At the DFT (PBEsol) level, TaNbCN in P-1, no. 2 shows a cell volume per atom of 10.8 Å^3/atom. At the HSE06+D3(BJ) level, GeF4 in C2/c, no. 15 shows a cell volume per atom of 15.5 Å^3/atom. Experiment gives GeF4 (I-43m) a volume of 16.50 Å³/atom (diffraction). According to DFT (PBEsol), Co6ZnGe in P4/mmm, no. 123 (treated as non-magnetic) has a cell volume per atom of 10.7 Å^3/atom. According to DFT (PBEsol), Co5Ru4Ni in P3m1, no. 156 has a cell volume per atom of 11.7 Å^3/atom.